When CdSnAs2 (I-42d) is measured, the transverse speed of sound is 2.06 km/s and the Debye temperature is 223 K (from elastic constants). When chalcopyrite CdSnAs₂ is calculated with LDA, the elastic constant C44 is 36.37 GPa, the Voigt-Reuss-Hill Poisson ratio ν_VRH is 0.301, the longitudinal wave velocity of the polycrystalline aggregate is 4.037 km/s, the transverse wave speed cT in a polycrystalline solid is 2.155 km/s and the θD from elastic constants is 238.5 K.
Measurements on AgSnF6 (P-1) find a volume of 14.73 Å³/atom (diffraction). When AgSnF₆ (P-1) is calculated with LDA, the volume per atom is 13 Å3/atom.
We ran PBEsol on TaMo₂CN₂ (P-6m2) (fixed TaNb₂CN₂ cell) and found that its density of states within about 0.2 eV of the Fermi energy is 0.326 states/eV per atom, its orientationally averaged unscreened plasma frequency is 4.018 eV, its bare in-plane plasma frequency ωp,ab is 4.055 eV, its c-axis Drude plasma frequency is 3.945 eV, its bulk resistivity × MFP, directional mean is 14.09 10⁻¹⁶ Ω m² and its product of resistivity and electron mean free path in the ab plane is 13.79 10⁻¹⁶ Ω m².
We ran PBE on cubic ZrO (remark: doubtful) and found that its Fermi-surface average of vF is 6.832 10⁵ m/s.
When InGaAl₄Sb₆ (P3m1) (ε_biax = +1.6% in the (0001) plane) is calculated with PBE, the strain-induced change in total energy is 4.836 meV per atom and the average of the two in-plane principal stresses (tension taken as positive) is 1.541 GPa.
We ran optB88-vdW on MoC (P6₃/mmc) (fixed MoN cell) and found that its density of states within about 0.2 eV of the Fermi energy is 0.328 states/eV per atom and its Fermi-surface average of vF is 4.373 10⁵ m/s.
We ran r2SCAN on ZrVCN (P4/mmm) (fixed ZrNbCN cell) (remark: doubtful) and found that its elastic constant C44 is 133.8 GPa, its largest on-site spin moment is 1.413 μB, its Voigt-Reuss-Hill Poisson ratio ν_VRH is 0.184, its longitudinal wave velocity of the polycrystalline aggregate is 7.807 km/s, its transverse wave speed cT in a polycrystalline solid is 4.857 km/s and its θD from elastic constants is 699.9 K.
When HfSeS (P-3m1) (+3% biaxial strain in the (0001) plane, other dimensions held) is calculated with LDA, the computed lowest direct band-gap energy E_dir is 0.888 eV.